First-principles data

Calculations on Fe9Co7 (Pm-3m) with DFT (PBEsol) yield an a-axis length of 5.602 Å.
With DFT (PBEsol), we obtain for ordered In0.8Ga0.2As (Cm) an a-axis length of 7.333 Å, a b-axis length of 4.274 Å, a lattice parameter c of 17.53 Å, a ρ of 5.514 g cm⁻³, a ⟨d_NN⟩ of 2.582 Å and an average nearest-neighbor distance around Ga (CN = 4) of 2.531 Å.
Calculations on SbO (Pm-3m) with DFT (PBEsol) yield an a-axis length of 4.621 Å, a ρ of 6.955 g cm⁻³, a ⟨d_NN⟩ of 2.310 Å and an average nearest-neighbor distance around Sb (CN = 4) of 2.310 Å.
Calculations on a Ga dopant on a Sn site (GaSn) in 1T-tin diselenide (P-3m1) (1 in 9) with PBE+D3(BJ) yield an a-axis length of 3.849 Å, a lattice parameter c of 5.811 Å, an average bond length at the dopant site (6 nearest neighbors) of 2.651 Å and a relative change in mean atomic volume of -2.658 %.
Calculations on Ru2GaAl (P4/mmm) with DFT (PBEsol) yield an a-axis length of 2.984 Å and a lattice parameter c of 5.961 Å.
With DFT (PBEsol), we obtain for Cs3AlO3 (cesium aluminum oxide) (P2_1/c) an a-axis length of 7.799 Å, a b-axis length of 12.83 Å, a lattice parameter c of 7.087 Å and a ∠(a, c) of the conventional cell of 114.0 °.
With DFT (PBEsol), we obtain for a Pb dopant on a Ti site (PbTi) in ordered Zr0.5Ti0.5N (R-3m) (1 in 7) an a-axis length of 3.177 Å, a lattice parameter c of 15.23 Å, an average bond length at the dopant site (6 nearest neighbors) of 2.399 Å and a relative change in mean atomic volume of 4.983 %.
Calculations on TiTaC2 (titanium tantalum carbide) (R-3m) with DFT (PBEsol) yield an a-axis length of 3.097 Å and a lattice parameter c of 15.11 Å.
With DFT-LDA, we obtain for KScO2 (potassium scandium oxide) (R-3m) an a-axis length of 3.169 Å and a lattice parameter c of 17.94 Å. Experimentally, KScO2 (R-3m) has a = 3.22, c = 18.3 Å (α-NaFeO2 type, powder).
With DFT (PBEsol), we obtain for PtCu2 intermetallic (I4/mmm) an a-axis length of 2.771 Å, a lattice parameter c of 9.803 Å, a ρ of 14.21 g cm⁻³, a ⟨d_NN⟩ of 2.506 Å and a shortest interatomic distance of 2.460 Å.
With DFT (PBE), we obtain for CoNi2Si6 (cobalt nickel silicide) (Immm) an a-axis length of 3.816 Å, a b-axis length of 5.400 Å and a lattice parameter c of 11.43 Å.
With DFT (PBE), we obtain for a Si dopant on an In site (SiIn) in ordered In0.5Al0.5N (P3m1) (1 in 9) an a-axis length of 3.309 Å, a lattice parameter c of 5.448 Å, an average bond length at the dopant site (4 nearest neighbors) of 1.794 Å and a relative change in mean atomic volume of -2.539 %.
Calculations on a W dopant on a Zr site (WZr) in ordered Zr0.5Ti0.5H2 (C2/m) (1 in 4) with DFT (PBEsol) yield an a-axis length of 5.556 Å, a b-axis length of 3.207 Å, a lattice parameter c of 5.533 Å, an average bond length at the dopant site (8 nearest neighbors) of 1.888 Å and a relative change in mean atomic volume of -3.192 %.
Calculations on LuTaO4 (C2/m) with r2SCAN meta-GGA yield an a-axis length of 13.34 Å, a b-axis length of 3.957 Å, a lattice parameter c of 7.052 Å, a ρ of 7.826 g cm⁻³, a ⟨d_NN⟩ of 1.964 Å and a ∠(a, c) of the conventional cell of 106.8 °. As measured, LuTaO4 (phase not stated) has a density of 9.75 g/cm³.
With DFT (PBE), we obtain for a Mn dopant on a Hf site (MnHf) in ordered Hf0.5Ti0.5Si (P2_1/m) (1 in 8) an a-axis length of 5.117 Å, a b-axis length of 3.702 Å, a lattice parameter c of 6.719 Å, an average bond length at the dopant site (7 nearest neighbors) of 2.632 Å and a relative change in mean atomic volume of -1.324 %.
Calculations on antifluorite magnesium germanide with r2SCAN meta-GGA yield an a-axis length of 6.354 Å. In the lab, it shows a = 6.38 Å (300 K).
Calculations on Al substituting for Sn in LiNbO3-type ZnSnO3 (R3c) (1 in 8) with r2SCAN meta-GGA yield an a-axis length of 5.235 Å, a lattice parameter c of 13.97 Å, an average bond length at the dopant site (6 nearest neighbors) of 1.958 Å and a relative change in mean atomic volume of -2.179 %.
Calculations on Sc2InAlO6 (scandium indium aluminum oxide) (R3) with DFT (PBE) yield an a-axis length of 5.290 Å, a lattice parameter c of 13.98 Å, a ρ of 4.817 g cm⁻³, a ⟨d_NN⟩ of 2.002 Å and an average nearest-neighbor distance around Sc (CN = 6) of 2.139 Å.
Calculations on a Ni dopant on a Cu site (NiCu) in CoCuAl3 intermetallic (P3m1) (1 in 6) with DFT (PBEsol) yield an a-axis length of 4.025 Å, a lattice parameter c of 4.903 Å, an average bond length at the dopant site (11 nearest neighbors) of 2.539 Å and a relative change in mean atomic volume of -0.539 %.
Calculations on MgSnSb2 (magnesium tin antimonide) (R3m) with DFT (PBEsol) yield an a-axis length of 4.631 Å and a lattice parameter c of 22.16 Å.
Calculations on TiSnTe4 (titanium tin telluride) (P2/m) with PBE+D3(BJ) yield an a-axis length of 6.181 Å, a b-axis length of 3.831 Å and a lattice parameter c of 7.274 Å.
With DFT (PBE), we obtain for ScCuS2 (scandium copper sulfide) (P3m1) an a-axis length of 3.753 Å and a lattice parameter c of 6.015 Å. Measurements on it find a = 3.733, c = 6.098 Å (diffraction).
Calculations on a (001)-oriented film of MgO (magnesium oxide) (about 8 Å thick) with r2SCAN meta-GGA yield an a-axis length of 2.966 Å, a ⟨d_NN⟩ of 2.089 Å and a thickness excluding van der Waals radii of 6.340 Å.
With DFT (PBEsol), we obtain for a Ni dopant on a Pd site (NiPd) (next to 4 Au and 8 Pd) in MgPd6Au intermetallic (P4/mmm) (1 in 24) an a-axis length of 3.900 Å, a lattice parameter c of 7.826 Å, an average bond length at the dopant site (12 nearest neighbors) of 2.742 Å and a relative change in mean atomic volume of -0.733 %.